DFT results

[MACE-MPA-0 (machine-learned potential)] InBiTa2O8 in P-1, +0.8% biaxial strain in the (001) plane (remark: without LO-TO splitting): highest optical phonon frequency at Γ = 833 cm-1
[DFT-PBEsol] TiFe3Al2 in P4/mmm, #123 (remark: without LO-TO splitting): highest optical phonon frequency at Γ = 360 cm-1
[MS2] SrO2 (strontium peroxide) in Immm, #71: volume per atom = 15.3 A^3/atom; vs observed: SrO2 (I4/mmm): volume = 13.76 Å³/atom (diffraction)
[DFT-PBEsol] CuHg2GaSe4 in I-42m, #121 (remark: doubtful): c-axis lattice thermal conductivity at 300 K = 1.144 W/(m·K)
[OFR2] SrZnSi in I41md (remark: doubtful: it includes the strain energy of another functional's geometry): formation energy per atom = -0.42 eV atom⁻¹
[PET-OMat-S+D3(BJ) (machine-learned potential)] MgZn2S3 in P63mc, #186: isotropic average of the lattice thermal conductivity tensor at 300 K = 14.69 W/(m·K), κ_ph(300 K) perpendicular to the c axis = 16.26 W/(m·K), c-axis lattice thermal conductivity at 300 K = 11.56 W/(m·K), isotopically pure lattice thermal conductivity κ_pure at 300 K, averaged over x, y and z = 15.35 W/(m·K)
[DFT-PBEsol] ordered Sn0.2Si0.8C in I-4, #82 (remark: without LO-TO splitting): highest optical phonon frequency at Γ = 816 cm-1
[DFT-r2SCAN] MnInNO in Pmc21, #26, on the lattice of MgInNO: lowest zone-center optical phonon frequency (negative if imaginary) = 63.62 cm-1